* ordered ZnSe<sub>0.5</sub>Te<sub>0.5</sub> [#156], at 0.5 GPa: TASK theoretical bandgap energy 1.9 eV; vs experimental value: ZnSe0.5Te0.5 (alloy, F-43m) at ambient pressure: band gap = 2.12 eV
* In<sub>4</sub>LuS<sub>8</sub>Sc [#12]: r²SCAN ΔE<sub>f</sub> -1.2 eV atom⁻¹
* Cd<sub>2</sub>HgMg<sub>3</sub>Te<sub>6</sub> [#156]: PET-MAD-S 1.6 (machine-learned potential) c<sub>44</sub> 11.48 GPa, Poisson's ratio (Hill) 0.336, polycrystalline longitudinal sound velocity 3.301 km s⁻¹, polycrystalline transverse sound velocity 1.640 km s⁻¹, elastic Debye temperature θ<sub>D</sub> 168.1 K
* CsAgC2 [P4/mmm]: PBEsol modulus of rigidity (Hill average) 12.28 GPa, aggregate Young's modulus Y (VRH) 31.98 GPa, c<sub>11</sub> 22.85 GPa, c<sub>12</sub> 13.67 GPa, c<sub>13</sub> 0.75 GPa
* FeSi [#221], +3% biaxial strain parallel to (001), zero out-of-plane strain: LDA (remark: without LO-TO splitting) maximum zone-center phonon frequency (no LO-TO splitting) 282 cm⁻¹; vs experimental value: unstrained FeSi (cubic, P213): highest zone-centre phonon = 466 cm⁻¹ (single crystal, 20 K, infrared reflectivity with Kramers-Kronig analysis)
* KAuSe [Cmcm]: PBEsol bulk modulus B 15 GPa
* NiO<sub>2</sub>Rb<sub>2</sub> [#139]: BEEF-vdW net magnetic moment μ 0.4 Bohr magnetons per atom
* Ba<sub>3</sub>CdO<sub>9</sub>Ta<sub>2</sub> [#164]: r2SCANh theoretical direct band gap 5.128 eV
* AlCoCuTa [#25]: SOGGA mean atomic volume 13 A^3/atom
* Mn3Pb [P63/mmc]: PET-OMat-S (machine-learned potential) ΔE<sub>f</sub> 0.3 eV atom⁻¹
* Sr2Ga2Si2PN5 [P1]: PBEsol softest optical mode frequency at q = 0 (negative if unstable) 95.01 cm⁻¹, average ε<sub>∞</sub> 6.329, directionally averaged long-wavelength refractive index 2.516
* Ba2CoSn [R3m]: HSE06 mean atomic volume 44 A^3/atom
* Ba<sub>2</sub>O<sub>3</sub>Sr<sub>2</sub> [#35]: vdW-DF-C09 bulk modulus B 45 GPa
* AlBiO<sub>6</sub>Sr<sub>2</sub> [#87]: HSE06 theoretical bandgap energy 2.4 eV
* At<sub>3</sub>Ba<sub>4</sub>BrH<sub>4</sub> [#107]: PBEsol CBM effective mass 0.49 mₑ
* CuHfPdSi<sub>2</sub> [#119]: BEEF-vdW theoretical bandgap energy 0.0 eV
* NbTiC2 [P4/mmm]: WC average DOS within approximately ±0.2 eV of the Fermi level 0.325 states/eV per atom, average v<sub>F</sub> 6.209 10⁵ m/s
* Sr2AuO4 [I4/mmm]: PBEsol+D3(BJ) softest optical mode frequency at q = 0 (negative if unstable) 75.44 cm⁻¹
* Pb2SSe [R-3m]: PBEsol (remark: without LO-TO splitting) maximum zone-center phonon frequency (no LO-TO splitting) 189 cm⁻¹
* cubic GaSb: HSE06 mean atomic volume 29 A^3/atom
* MgBe2F6 [P-31m]: r²SCAN softest optical mode frequency at q = 0 (negative if unstable) 143.0 cm⁻¹, average ε<sub>∞</sub> 2.114, directionally averaged long-wavelength refractive index 1.454, birefringence n<sub>∥</sub> − n<sub>⊥</sub> relative to the optic axis -0.015
* AgAlCuPt [#47]: OFR2 average DOS within approximately ±0.4 eV of the Fermi level 0.353 states/eV per atom
* BaPRu<sub>2</sub>Si [#107]: PBEsol ΔE<sub>f</sub> -0.8 eV atom⁻¹
* La2HfN [Immm]: r²SCAN softest optical mode frequency at q = 0 (negative if unstable) 97.70 cm⁻¹